LaAu3O4 (space group Pm-3n) / DFT-PBEsol / electronic density of states near the Fermi level (within about 0.4 eV): 0.308 states/eV per atom
PbZnTe2 (space group R3m) / r2SCAN+D3(BJ) / hole conductivity effective mass (directional harmonic mean): 0.403 m₀
Fe6PtPdNi2 (space group P4mm), -1.5% equibiaxial strain in (001) / DFT (r2SCAN) / electronic density of states near the Fermi level (within about 0.2 eV): 0.612 states/eV per atom / spin polarisation in the vicinity of the Fermi level: -53.93 % / maximum local spin moment: 3.046 μ_B
Lu3CP (space group Cmcm) / DFT-PBEsol / lowest zone-center optical phonon frequency (negative if imaginary): 59.67 cm^-1
Co4AgSn5 (space group P4/mmm) / hybrid DFT (HSE06) (remark: doubtful) / ΔHf: 0.19 eV atom⁻¹
ScSiS3 (space group R-3), on the lattice of ScSiSe3 / r2SCAN+D3(BJ) / calculated min. direct gap: 1.646 eV
rhombohedral Lu6MoO12 (space group R-3) / PET-OMat-S (machine-learned potential) / cell volume per atom: 12.8 Å³/atom
CoCu4Al2 (space group I4mm) / hybrid DFT (HSE06) / net magnetization: 0.29 μ_B/atom
GdAu2Li (space group Fm-3m) / DFT (r2SCAN) / ΔHf: -0.70 eV atom⁻¹
MgNbPt2 (space group P4/mmm) / DFT (r2SCAN) / lattice parameter a: 2.879 angstrom / c-axis lattice parameter: 7.623 angstrom / ρ: 13.34 g/cm³ / mean nearest-neighbour (NN) spacing: 2.774 angstrom
CaIrO3-type MgGeO3, (100) in-plane biaxial strain of +2%, no out-of-plane cell relaxation / DFT (r2SCAN) / median optical transition energy: 11.11 eV / strain energy Es: 9.781 meV/atom / average in-plane normal stress (+ tensile, − compressive): 8.781 GPa
rambergite (MnS) / DFT (r2SCAN) (remark: not the ground state) / cell volume per atom: 22.5 Å³/atom [experimental value: MnS (F-43m): volume 21.95 Å³/atom (diffraction)]
C8H32B6CrO2 (space group P2_1/c) / DFT-PBEsol (remark: not the ground state; doubtful: the run may have ended in a false, metastable or unconverged electronic or spin state) / net magnetization: 0.04 μ_B/atom
ordered In0.8Al0.2As0.6Sb0.4 (space group Imm2) / DFT (r2SCAN) / lattice parameter a: 4.382 angstrom / length of lattice vector b: 4.401 angstrom / c-axis lattice parameter: 30.96 angstrom / ρ: 5.309 g/cm³ / mean nearest-neighbour (NN) spacing: 2.661 angstrom
W3VS8 (space group P-6m2) / DFT (LDA) / electronic density of states near the Fermi level (within about 0.4 eV): 0.218 states/eV per atom / maximum local spin moment: 0.001 μ_B
P3Cl14Br (space group I4/m), -3% axial strain in the [110] direction / DFT (r2SCAN) / cell volume per atom: 26.2 Å³/atom